Simulation summary

| Compound | Symmetry | Case | Functional | Result | experiment |
|---|---|---|---|---|---|
| AlGa$_{2}$ScN$_{4}$ | P3m1, no. 156 | - | OFR2 | calculated minimum vertical band gap 2.466 eV | - |
| LuYKF$_{7}$ | Amm2, no. 38 | - | HSE12 | calculated minimum vertical band gap 9.244 eV | - |
| zinc hexafluorostannate | P312, no. 149 | - | HSE06 | calculated minimum vertical band gap 6.510 eV | - |
| Ba4CaSe5 | I4/mmm | on the lattice of Ba4CaTe5 | HSE06 | calculated minimum vertical band gap 2.956 eV | - |
| zirconium diselenide | P6$_{3}$/mmc, no. 194 | - | HSE06+D3(BJ) | calculated minimum vertical band gap 1.435 eV | ZrSe2 (P-3m1): smallest direct gap = 1.61 eV |
| ordered InTe$_{0.5}$S$_{0.5}$ | Pmn2$_{1}$, no. 31 | +2% strain applied along the [001] axis | LDA | calculated minimum vertical band gap 1.067 eV | - |
| Al$_{4}$NAs$_{2}$P | R3m, no. 160 | - | HSE12s | calculated minimum vertical band gap 0.442 eV; hole effective mass (harmonic mean over directions) 0.290 m0; Hill shear modulus 28.90 GPa; Hill-averaged Young's modulus 78.69 GPa; single-crystal elastic constant C11 121.0 GPa; single-crystal elastic constant C12 96.55 GPa | - |
| AlInBAs3 | #31 | - | B1WC | calculated minimum vertical band gap 1.156 eV | - |
| TiZrHf$_{2}$O$_{8}$ | Imm2, no. 44 | - | HISS | calculated minimum vertical band gap 5.154 eV | - |
| anatase titanium dioxide | I4$_{1}$/amd, no. 141 | shear strain of +3% between the [001] and [100] directions | PBEsol | calculated minimum vertical band gap 2.446 eV | unstrained TiO2 (anatase, I41/amd): smallest direct gap = 3.5 eV |
| Hg$_{3}$CdSeTe$_{3}$ | R3m, no. 160 | - | B3PW91 | calculated minimum vertical band gap 0.499 eV | - |
| IGZO | R3m, no. 160 | - | evGW0@PBEsol | calculated minimum vertical band gap 3.256 eV | InGaZnO4 (R-3m): band gap = 3.27 eV (powder, optical gap) |
| SnZnCu$_{2}$S$_{2}$Te$_{2}$ | Fmm2, no. 42 | at 4 GPa | HSE06 | calculated minimum vertical band gap 0.600 eV | - |
| ordered Sn$_{0.5}$Ge$_{0.25}$Si$_{0.25}$ | P$\bar{4}$m2, no. 115 | at 4 GPa | HSE06 | calculated minimum vertical band gap 0.936 eV | - |
| LuNbO4 | C2/c | on the lattice of BiNbO4 | RS-DDH | calculated minimum vertical band gap 5.713 eV | - |
| AlSnTe3 | P-31m | -2% biaxial strain in the (0001) plane | HSE06 | calculated minimum vertical band gap 1.285 eV | - |
| PbSrTl$_{2}$Br$_{6}$ | R3, no. 146 | - | DD-PBE0 | calculated minimum vertical band gap 5.159 eV | - |
| Al$_{2}$InBN$_{4}$ | P$\bar{4}$2m, no. 111 | +1.2% strain applied along the [001] axis | HSE06 | calculated minimum vertical band gap 3.361 eV | - |
| cubic gallium nitride | - | +2.4% (110) biaxial strain, out-of-plane dimension fixed | AM05 | calculated minimum vertical band gap 1.402 eV | unstrained GaN (zincblende, F-43m): band gap = 3.3 eV (0 K, direct) |
| Sc3CuO6 | P-1 | - | HSE06 | calculated minimum vertical band gap 2.403 eV | - |
| rubidium tellurite | P321, no. 150 | - | r2SCAN | calculated minimum vertical band gap 4.087 eV | - |
| InAl3As4 | Pmm2 | on the lattice of InAl3P4 | MGGAC | calculated minimum vertical band gap 1.961 eV | - |
| Al3P2Sb | I-4m2 | +2% uniaxial strain along [001] | HSE06 | calculated minimum vertical band gap 1.857 eV | - |
| Sn3Ge2S10 | P-3m1 | -2.4% biaxial strain in the (0001) plane | LDA | calculated minimum vertical band gap 0.899 eV | - |
| MgZnO2 | P4/mmm | - | BEEF-vdW | calculated minimum vertical band gap 2.619 eV | MgZnO2 (alloy, P63mc): band gap = 4.5 eV (film) |
| ZnCd$_{5}$Se$_{6}$ | P3m1, no. 156 | at the lattice parameters of Cd$_{5}$ZnS$_{6}$ | GW (G0W0 from r²SCAN) | calculated minimum vertical band gap 1.849 eV | - |
| InGa3P2As2 | P-4m2 | - | LDA | calculated minimum vertical band gap 0.651 eV | - |
| ScPdAs | F-43m | - | WC | calculated minimum vertical band gap 0.619 eV | - |
| AcF$_{2}$I | P$\bar{3}$m1, no. 164 | - | HSE06+D3(BJ) | calculated minimum vertical band gap 5.343 eV | - |
| α-HfBaP$_{2}$O$_{8}$ | - | -1.5% strain applied along the [001] axis | HSE06 | calculated minimum vertical band gap 6.905 eV | - |
| Ta2O5 | Pmmn | -1.5% uniaxial strain along [010] | MN15 | calculated minimum vertical band gap 6.263 eV | unstrained Ta2O5 (Amm2): band gap = 4.0 eV (powder, diffuse reflectance) |
| MgGeAs$_{2}$O$_{8}$ | C2/m, no. 12 | - | HSE06 | calculated minimum vertical band gap 3.982 eV | - |